Calculated properties

SrCa$_{3}$V$_{4}$O$_{12}$ in Pm | r2SCAN+U and HSE06 | static relative permittivity: 61.6
LiLa4AuO8 in Cmmm | r2SCAN | static relative permittivity: 19.0
CoGaTeO$_{6}$ in P4$_{2}$nm | r2SCAN+U | static relative permittivity: 11.0
CaBiGaB$_{2}$O$_{7}$ in Cmm2 | r2SCAN | static relative permittivity: 20.3
Ba2VN3 in Cmce | r2SCAN | static relative permittivity: 21.3
GeSeS in P2$_{1}$/c | r2SCAN and r2SCAN+rVV10 | static relative permittivity: 7.4
HfTiS4 in P2/m | r2SCAN and r2SCAN+rVV10 | static relative permittivity: 160.0
orthorhombic SiP2 in Pbam | r2SCAN and r2SCAN+rVV10 | static relative permittivity: 9.3; vs experiment: SiP2 (orthorhombic layered, Pnma): static permittivity = 8.1 (film, along c, Hall carrier density versus top gate voltage)
Li2Co(SO4)2 in P21/c | r2SCAN+U and HSE06 | static relative permittivity: 5.8
Ca$_{3}$Ta$_{2}$O$_{8}$ in Cmce | r2SCAN | static relative permittivity: 7.9
YF$_{3}$ in Cmcm | r2SCAN | static relative permittivity: 9.5; vs experiment: YF3 (Pnma): static permittivity = 15.8 (along c, 295 K, polarized infrared reflectance)
PX-phase PbTiO$_{3}$ | r2SCAN | static relative permittivity: 45.1; vs experiment: PbTiO3 (perovskite, P4mm): static permittivity = 200 (approximate value)
NiIn2GeO6 in R3 | r2SCAN+U and HSE06 | static relative permittivity: 12.0
Ti$_{3}$Sn$_{7}$O$_{20}$ in Cmmm | r2SCAN | static relative permittivity: 21.7
Nd$_{3}$AgSiS$_{7}$ in P6$_{3}$ | r2SCAN | static relative permittivity: 14.8
Sr$_{2}$WN$_{3}$ in P-1 | r2SCAN | static relative permittivity: 14.2
CaAl$_{4}$O$_{7}$ in C2/c | r2SCAN | static relative permittivity: 8.2; vs experiment: static permittivity = 8.45 (powder, microwave dielectric measurement)
VO(PO$_{4}$) in C2/m | r2SCAN and r2SCAN+rVV10 | static relative permittivity: 11.7
AgSb$_{2}$F$_{11}$ in I4/mcm | r2SCAN (remark: has imaginary modes) | static relative permittivity: 5.8
Ca3MnN3 in P63/m | r2SCAN+U and HSE06 | static relative permittivity: 15.2
rhombohedral FeF$_{3}$ in R-3c | r2SCAN+U and HSE06 | static relative permittivity: 8.3
C$_{2}$H$_{4}$Cl$_{2}$Pt in P-1 | r2SCAN and r2SCAN+rVV10 | static relative permittivity: 3.8
Li$_{2}$CdSiO$_{4}$ in Pmn2$_{1}$ | r2SCAN | static relative permittivity: 6.9
monoclinic CaSi$_{2}$O$_{5}$ | r2SCAN | static relative permittivity: 9.8